Computed values

With LDA, we obtain for BN [F-43m] (+2.4% uniaxial strain along [110], other dimensions held) an effective mass of electrons of 0.39 m_e.

Calculations on La<sub>3</sub>YS<sub>4</sub> [Pm-3m] with GGA-PBEsol yield an electronic density of states near the Fermi level (within about 0.4 eV) of 0.512 states/eV per atom, a shear modulus (VRH average) of 44.54 GPa, an E<sub>Hill</sub> of 115.2 GPa, a highest phonon frequency at q = 0 for the cell used in the calculation of 284.4 1/cm, an energy relative to the composition-weighted average of LaS and YS in their Fm-3m forms of 33.05 meV per atom and a Hill-averaged Poisson ratio of 0.293.

Calculations on CaPb<sub>3</sub>Se<sub>4</sub> [Pm-3m] with vdW-DF-C09 yield an enthalpy of formation of -1.0 eV per atom.

With GGA-PBE, we obtain for CaMg<sub>2</sub>N<sub>2</sub> [P-3m1] a computed VBM–CBM gap of 2.2 eV. In the lab, it shows a band gap of 3.2 eV (trigonal P-3m1, powder, 300 K, diffuse reflectance).

With r²SCAN, we obtain for HfWN [P3m1] a direction-averaged resistivity scaling figure of merit (ρ<sub>0λ</sub>) of 12.97 10⁻¹⁶ Ω m², an ab-plane ρ × λ of 13.32 10⁻¹⁶ Ω m², a ρλ along the c-axis of 12.31 10⁻¹⁶ Ω m², a Hill-averaged Poisson ratio of 0.281, a polycrystalline longitudinal sound velocity of 5.366 km/s and a polycrystalline shear wave velocity of 2.964 km/s.

With WC, we obtain for K2PdBr4 [P4/mmm] a cell volume per atom of 33 Å^3/atom. Experimentally, K2PdBr4 (P4/mmm) has a volume of 33.79 Å³/atom (diffraction).

With GGA-PBEsol, we obtain for Y4As3P [Pm-3m] a B<sub>0</sub> of 85 GPa.

Calculations on CuAgI<sub>2</sub> [P-4m2] with PET-OMAD-S (machine-learned potential) yield a θ<sub>D</sub> from elastic constants of 135.3 K.